DFT results

HSE06 predicts that Ag$_{16}$Ga$_9$B$_7$Se$_{32}$ [I-4] (no spin) has a calculated bandgap energy of 1.82 eV. evGW0 predicts that Sr$_3$Ga$_2$O$_6$ [I4/mmm] has a calculated bandgap energy of 3.64 eV. HSE06 gives BaCdS2 [Pnma] a calculated bandgap energy of 2.78 eV. r2SCAN gives Be$_{36}$(CAsN)(CN$_2$)$_{35}$ [Fmm2] a calculated bandgap energy of 3.03 eV. HSE06 predicts that PbSn$_4$Te$_5$ [R-3m] has a calculated bandgap energy of 0.36 eV. HSEsol gives Cs$_{16}$Ag$_8$Sc$_7$GaBr$_{48}$ [Fm-3m] a calculated bandgap energy of 3.07 eV. r2SCAN predicts that Pd$_8$Ge$_2$Te [C2/m] has a calculated bandgap energy of 0.00 eV. r2SCAN+U gives TlMnZrF$_7$ [Cmcm] a calculated bandgap energy of 4.64 eV. HSE06 gives rock-salt BaO [Fm-3m] a calculated bandgap energy of 3.32 eV. As measured, BaO (Fm-3m) has a band gap of 3.95 eV. HSE06 gives CdSnF$_6$ [R-3] a calculated bandgap energy of 6.27 eV. r2SCAN predicts that MgNbN2 [P63/mmc] has a calculated bandgap energy of 0.00 eV. r2SCAN predicts that MgZr$_{36}$C$_{24}$ [R-3] (no spin) has a calculated bandgap energy of 0.00 eV.